DFT results

Crystal & Symmetry & Case & Theory & Remark & Result & expt. \\
\hline
FrCdP & #129 & (100) slab, film thickness 20.2 Å & HSEsol+SOC & - & calculated band gap 0.6 eV & - \\
Sc$_5$SeS$_5$ & #2 & (010) slab, film thickness 16.4 Å & r2SCAN & - & surface energy 1.5 J/m2 & - \\
MgPt2Ni & P4/mmm & neutral O interstitial, 32-atom cell & PBEsol & - & density of states within about 0.4 eV of the Fermi level 0.885 states/eV per atom; spin polarisation near the Fermi level -16.03 %; net spin moment of the cell 5.504 μB; largest spin moment on one atom 0.525 μB & - \\
YbNi$_4$P$_2$ & #136 & neutral nickel vacancy defect (Vac$_{\mathrm{Ni}}$), 28-atom cell, chemical potentials of the pure elements & LDA & doubtful: it includes the strain energy of another functional's geometry & formation energy 1.9 eV & - \\
Ru2Ni5Ge2Si2 & P3m1 & Mn substituting for Ni (next to 1 Ge, 3 Ni, 6 Ru and 4 Si), 1 in 15 & HSE06 & - & density of states within about 0.4 eV of the Fermi level 0.277 states/eV per atom; spin polarisation near the Fermi level -11.03 %; net spin moment of the cell 6.206 μB; largest spin moment on one atom 3.845 μB & - \\
Mg2ZrO4 & C2/m & - & HSE06+BSE & - & binding energy of the lowest direct exciton 0.889 eV; refractive index at 589 nm with excitons 1.930 & - \\
NaPoSe2 & I41/amd & - & PBEsol & - & volume 27 Å³/atom & - \\
strontium telluride & #194 & (11$\bar{2}$0) slab, film thickness 11.5 Å & sX-LDA & - & calculated band gap 2.1 eV & bulk SrTe (Fm-3m): smallest direct gap = 3.6 eV (optical spectroscopy) \\